First-principles data

La<sub>4</sub>Mn<sub>3</sub>O<sub>12</sub> in P2<sub>1</sub>/c was studied in r2SCAN, where its V/N equals 11.9 A^3/atom.
Within r2SCAN, Ni<sub>9</sub>OsPt<sub>2</sub> in C2/m is found to have a V/N of 11.7 A^3/atom.
Within r2SCAN, Ti<sub>29</sub>N<sub>32</sub> in Pmm2 is found to have a V/N of 10.2 A^3/atom.
BaB<sub>2</sub>C<sub>5</sub> in Amm2 was studied in r²SCAN+rVV10, where its V/N equals 13.3 A^3/atom.
Within r2SCAN, Ru<sub>3</sub>Zn<sub>2</sub> in P-3m1 is found to have a V/N of 13.7 A^3/atom.
Ni<sub>6</sub>GeB<sub>2</sub> in Immm was studied in r2SCAN, where its V/N equals 9.7 A^3/atom.
Within r²SCAN+rVV10, RbKY2Ti2Sn2O12 in P21 is found to have a V/N of 13.1 A^3/atom.
Within r2SCAN, Y<sub>7</sub>AlTcSi<sub>7</sub>O<sub>28</sub> in P1 is found to have a V/N of 12.6 A^3/atom.
Sc<sub>7</sub>In<sub>3</sub>S<sub>12</sub> in P-1 was studied in r²SCAN+rVV10, where its V/N equals 22.0 A^3/atom.
CaMgAl<sub>2</sub>Si<sub>2</sub>N<sub>6</sub> in Pc was studied in r2SCAN, where its V/N equals 11.1 A^3/atom.
MgRh<sub>3</sub>Ge<sub>2</sub> in Pnma was studied in r2SCAN, where its V/N equals 15.0 A^3/atom.
NiPt3Si4 in Pm was studied in r2SCAN, where its V/N equals 14.3 A^3/atom.
NbRhSi in Pnma was studied in r2SCAN, where its V/N equals 14.6 A^3/atom. As measured, it has a volume of 14.48 Å³/atom (diffraction).
Within r²SCAN+rVV10, LaGaN in Cmcm is found to have a V/N of 18.0 A^3/atom.
Li5AuO4 in C2/m was studied in r2SCAN, where its V/N equals 10.2 A^3/atom.
Within r2SCAN, Hf<sub>6</sub>Ta<sub>19</sub>C<sub>21</sub>N<sub>6</sub> in P-31m is found to have a V/N of 11.6 A^3/atom.
Within PBEsol, VAs (vanadium arsenide) in P6<sub>3</sub>/mmc is found to have a V/N of 14.6 A^3/atom.
Within r2SCAN, BaTh2W6Si6C3 in P4/mmm is found to have a V/N of 16.5 A^3/atom.
Within r²SCAN+rVV10, Hg<sub>3</sub>GaAsTeF<sub>4</sub> in P3m1 is found to have a V/N of 21.1 A^3/atom.
Na<sub>2</sub>Pb<sub>2</sub>TeSe<sub>2</sub> in R-3m was studied in r²SCAN+rVV10, where its V/N equals 29.0 A^3/atom.
Pm<sub>4</sub>NiO<sub>7</sub> in C2/m was studied in r2SCAN, where its V/N equals 13.8 A^3/atom.
Ag3CuRh2O6 in C2/m was studied in r2SCAN, where its V/N equals 12.4 A^3/atom.
Within r2SCAN, Hg2GeSe4 in I-4 is found to have a V/N of 27.2 A^3/atom. In the lab, it shows a volume of 25.93 Å³/atom (diffraction).
Within r²SCAN+U+rVV10, Mo9O23F8 in P1 is found to have a V/N of 14.4 A^3/atom.